Calculated properties

When monoclinic Fe2Ni2PdAs4 in #8 is calculated with r²SCAN+rVV10 (remark: the magnetic order is undecided), the total magnetic moment per atom is 0.57 μ_B/atom.
We ran r²SCAN+U on monoclinic Cu2Ni2O5 in #12 and found that its ΔHf is -0.91 eV per atom.
We ran DFT-HSE06 on α-copper gallium oxide and found that its bulk modulus calculated with the HSE06 hybrid functional is 170 GPa, its G_HSE06 is 63 GPa and its modulus of elasticity (HSE06) is 169 GPa. In experiments on it, the bulk modulus is 202 GPa (delafossite, powder).
We ran DFT-r2SCAN on triclinic TiMn3Si8B48 in #1 and found that its density is 2.84 g/cm3, its ΔE vs. competing phases is 49 meV atom⁻¹ and its cohesive energy per atom is 5.90 eV per atom.
We ran DFT-r2SCAN on cubic Ti7Ge in #225 and found that its computed E_gap is 0.00 eV.
When orthorhombic Na3CdBiO in #63 is calculated with r²SCAN with spin-orbit coupling, the signed inversion gap at the r2SCAN level (positive if normal, negative if inverted) is -0.54 eV.
When miguelromeroite (Mn5(HAsO4)2(AsO4)2·4H2O) is calculated with r²SCAN+U, the shear modulus of elasticity is 33 GPa and the elastic modulus is 86 GPa.
When rhombohedral Zr5FeAu2 in #166 is calculated with DFT-r2SCAN, the mean atomic volume is 20.0 A^3/atom.
We ran r²SCAN+rVV10 on monoclinic Al2ZrS5 in #12 and found that its mean atomic volume is 20.2 A^3/atom.
We ran r²SCAN+rVV10 on orthorhombic InCr2BS6 in #33 and found that its density is 3.96 g/cm3, its ΔE vs. competing phases is 54 meV atom⁻¹ and its cohesive energy per atom is 4.28 eV per atom.
We ran DFT-r2SCAN on LuCu7O12 in Im-3 and found that its largest atomic magnetic moment is 0.76 Bohr magnetons, its saturation magnetization is 0.00 T and its magnetic energy difference ΔE = E_other − EFM (lowest-energy other order) is -102 meV per magnetic atom.
We ran DFT-r2SCAN on tetragonal Sr2ON2 in #141 and found that its mean atomic volume is 16.1 A^3/atom.
We ran r²SCAN+rVV10 on orthorhombic FeGa2Te5 in #51 and found that its mean atomic volume is 29.3 A^3/atom.
When a tetragonal MnCo8(301) slab in #139 is calculated with DFT-r2SCAN, the WF is 4.87 eV.
When orthorhombic CaRu2O4 in #62 is calculated with DFT-r2SCAN, the total magnetic moment per atom is 0.00 μ_B/atom.
We ran r²SCAN+rVV10 on trigonal Cu2Ta2Se5 in #149 and found that its ΔHf is -0.65 eV per atom.
We ran G₀W₀@r²SCAN on triclinic Li24Zr6O19(O2)5 in #1 (start: r²SCAN) and found that its minimum direct G0W0 band gap (r2SCAN starting point) is 5.75 eV and its G₀W₀/r²SCAN gap difference Eg(direct) − Eg(fundamental) is 0.29 eV.
When hexagonal Ba3Ti3O6(BO3)2 in #189 is calculated with r²SCAN+rVV10, the total magnetic moment per atom is 0.00 μ_B/atom.
We ran r²SCAN+rVV10 on triclinic GeTa2Te6 in #2 and found that its ΔHf is -0.30 eV per atom.
We ran r²SCAN+U on Cu2SiO4 in I41/amd and found that its bulk elastic modulus is 114 GPa.
When orthorhombic SmBe2ScS5 in #36 is calculated with r²SCAN+rVV10, the density is 3.76 g/cm3 and the ΔE vs. competing phases is 157 meV atom⁻¹.
We ran r²SCAN+rVV10 on orthorhombic Y2GaP3 in #44 (no spin) and found that its density is 4.25 g/cm3, its cohesive energy per atom is 5.08 eV per atom and its total DOS at the Fermi energy is 0.072 per eV per atom.
We ran DFT-r2SCAN on the (0001) surface of ThHf2Fe9 in R-3m and found that its E_surf is 2.06 J m-2.
When monoclinic Bi2IrSe5 in #12 is calculated with r²SCAN+rVV10, the mean atomic volume is 25.5 A^3/atom.